(001) Li4Ca3Si2N6 surface (space group C2/m)
functional: r²SCAN
remark: may be polar
specific surface energy: 1.43 J/m²

gamma-In2Se3
functional: r2SCAN+rVV10
atomic volume: 28.9 Å^3/atom
measured: volume = 28.22 Å³/atom (diffraction)

Cs2ZrBi2 (space group Ibam)
functional: r²SCAN
enthalpy of formation: -0.55 eV atom⁻¹

WCr22C6 (space group Fm-3m)
functional: r²SCAN
net spin moment: 0.00 μB per atom